According to DFT (PBEsol), Sn3Si2CGe4 (Imm2) has a lattice constant a of 3.990 Å, a lattice constant b of 19.91 Å, a lattice constant c of 5.611 Å, a density of 5.325 g/cm³, a mean distance to the nearest neighbour of 2.287 Å and a shortest distance between two atoms of 1.894 Å.

At the DFT (PBE) level, a Sn atom occupying an In lattice site (Sn_In) (site 3 of 3) in BiIn3O6 (R3) (sublattice concentration 1/9) shows a lattice constant a of 5.740 Å, a lattice constant c of 14.95 Å, a mean distance from the doped site to its 6 nearest neighbours of 2.165 Å and a change in volume per atom of 0.610 %.

According to DFT (PBEsol), a S atom occupying a C lattice site (S_C) (next to 5 Ta and 1 Ti) in Ta3TiC4 (C2/m) (12.5% S doping) has a lattice constant a of 10.52 Å, a lattice constant b of 3.183 Å, a lattice constant c of 5.494 Å, a mean distance from the doped site to its 6 nearest neighbours of 2.426 Å and a change in volume per atom of 5.503 %.

At the DFT (PBE) level, LiZnN (F-43m) shows a lattice constant a of 4.925 Å. As measured, LiZnN (F-43m) has a = 4.89 Å (C1 type, ordered).

At the r2SCAN meta-GGA level, Al2InGaO6 (R3) shows a lattice constant a of 5.008 Å and a lattice constant c of 13.33 Å.

At the DFT (PBE) level, TiMoCS (P-6m2) shows a lattice constant a of 3.213 Å and a lattice constant c of 11.36 Å.

At the DFT (PBE) level, a Ga atom occupying a Si lattice site (Ga_Si) in LaNi2SnSi (I4mm) (sublattice concentration 1/5) shows a lattice constant a of 4.315 Å, a lattice constant c of 10.18 Å, a mean distance from the doped site to its 4 nearest neighbours of 2.563 Å and a change in volume per atom of 1.088 %.

According to DFT (PBE), MnZnF4 (Cmmm) has a lattice constant a of 6.883 Å, a lattice constant b of 6.930 Å and a lattice constant c of 3.254 Å.

According to DFT (PBEsol), a Ga atom occupying a Ge lattice site (Ga_Ge) (next to 1 C) in Ge3Si2C (Cm) (sublattice concentration 1/18) has a lattice constant a of 12.26 Å, a lattice constant b of 3.558 Å, a lattice constant c of 5.284 Å, a mean distance from the doped site to its nearest neighbour of 2.045 Å and a change in volume per atom of -0.356 %.

According to DFT (PBE), MnCoP (Pnma) has a lattice constant a of 5.895 Å, a lattice constant b of 3.458 Å, a lattice constant c of 6.687 Å, a density of 7.058 g/cm³, a mean distance to the nearest neighbour of 2.263 Å and a shortest distance between two atoms of 2.188 Å. As measured, MnCoP (Pnma) has a = 5.96, b = 3.49, c = 6.717 Å (diffraction, on the paper's own axes).

According to DFT (PBEsol), a Pb atom occupying a Sn lattice site (Pb_Sn) in rock-salt SnS (sublattice concentration 1/16) has a lattice constant a of 5.752 Å, a mean distance from the doped site to its 6 nearest neighbours of 2.916 Å and a change in volume per atom of 0.550 %.

According to DFT (PBEsol), a Sn atom occupying a Sb lattice site (Sn_Sb) in CuMnSb (I-4m2) (sublattice concentration 1/8) has a lattice constant a of 4.250 Å, a lattice constant c of 5.898 Å, a mean distance from the doped site to its 4 nearest neighbours of 2.592 Å and a change in volume per atom of -0.381 %.

According to r2SCAN meta-GGA, YSc2InAlN5 (Imm2) has a lattice constant a of 3.180 Å, a lattice constant b of 4.615 Å, a lattice constant c of 16.06 Å, a density of 5.506 g/cm³, a mean distance to the nearest neighbour of 2.203 Å and a shortest distance between two atoms of 2.111 Å.

According to DFT (PBEsol), B2 RuAl (Pm-3m) has a lattice constant a of 2.976 Å. Experimentally, it has a = 2.992 Å (quoted from Fleischer et al.).

At the DFT (PBE) level, Ni4AgCuSn2 (P4/mmm) (remark: doubtful) shows a lattice constant a of 4.221 Å and a lattice constant c of 6.357 Å.

According to r2SCAN meta-GGA, a Sb atom occupying a Si lattice site (Sb_Si) in Cs2SiF6 (Fm-3m) (sublattice concentration 1/4) has a lattice constant a of 8.972 Å, a mean distance from the doped site to its 6 nearest neighbours of 2.037 Å and a change in volume per atom of 2.948 %.